Computed values

[MACE-MPA-0 (machine-learned potential)] GaRhLi₂ (space group F-43m), -2.4% biaxial strain in the (001) plane: volume = 13.3 Å³ per atom [observed: unstrained GaRhLi2 (F-43m): volume 13.72 Å³/atom (diffraction)]
[DFT-PBEsol] CuK₇O₄ (space group Imm2): volume = 22.7 Å³ per atom
[PET-OMAD-S (machine-learned potential)] YCa₃ (space group Cmmm): volume = 36.9 Å³ per atom
[revPBE0] Zn₅Hg₃S₆Te₂ (space group P3m1), +0.5% uniaxial strain along [0001]: volume = 24.8 Å³ per atom
[DFT-PBEsol] Pt₃Ge (space group P6₃/mmc): volume = 15.0 Å³ per atom
[BEEF-vdW] Cu₆Ge (space group R-3m): volume = 12.8 Å³ per atom
[DFT-PBEsol] Hg2Cd2S3Te (space group Cm): volume = 27.3 Å³ per atom
[r2SCAN+SOC] Ag₅La (space group F-43m): volume = 20.4 Å³ per atom
[PET-MAD-S 1.6 (machine-learned potential)] Zr2Ti3Ge4 (space group P21/c): volume = 17.2 Å³ per atom
[r2SCAN+rVV10] RbCsBr₂I₄ (space group R-3m): volume = 42.1 Å³ per atom
[WC] NaTi2O4 (space group Imm2): volume = 12.0 Å³ per atom [observed: NaTi2O4 (Pnma): volume 10.51 Å³/atom (diffraction)]
[r2SCAN+rVV10] Be₇HgS₅Se₃ (space group P3m1): volume = 16.6 Å³ per atom
[hybrid DFT (HSE06)] NbHfSrKO₆ (space group F-43m): volume = 13.2 Å³ per atom
[DFT (r2SCAN)] δ-AuSn (space group P63/mmc): volume = 23.0 Å³ per atom [observed: volume 22.35 Å³/atom (diffraction)]
[MACE-MPA-0 (machine-learned potential)] YSn2 (space group Cmcm): volume = 26.5 Å³ per atom
[DFT-PBEsol] Ca4Mg2As2BiSb (space group Cm), -0.5% uniaxial strain along [001]: volume = 27.5 Å³ per atom
[SevenNet-0 (machine-learned potential)] Sc₄O (space group Cmce) (remark: doubtful: it relaxed to a cell whose proportions differ from the given one's by over 8%): volume = 18.1 Å³ per atom
[PET-OMAD-S (machine-learned potential)] AlCu₃CdMg (space group P6₃mc): volume = 14.4 Å³ per atom
[OFR2] Ni3Sn-type InNi₃, spins alternating (0001) planes: volume = 12.5 Å³ per atom
[DFT (r2SCAN)] Ca₂SrTe₃ (space group C2/c): volume = 34.3 Å³ per atom
[r2SCAN+D3(BJ)-ATM] C₁₆H₁₄IN₃S₂ (space group P1), at 3 GPa: volume = 9.6 Å³ per atom
[r2SCAN0] CaH2 (space group Fm-3m), -0.5% biaxial strain in the (001) plane: volume = 13.2 Å³ per atom [observed: unstrained CaH2 (Pnma): volume 12.25 Å³/atom (150 K, diffraction)]
[DFT (LDA)] Sc2FeAlC (space group P4/mmm), at 9 GPa: volume = 13.5 Å³ per atom
[DFT-PBEsol] SnTaCa₂O₆ (space group R3): volume = 13.2 Å³ per atom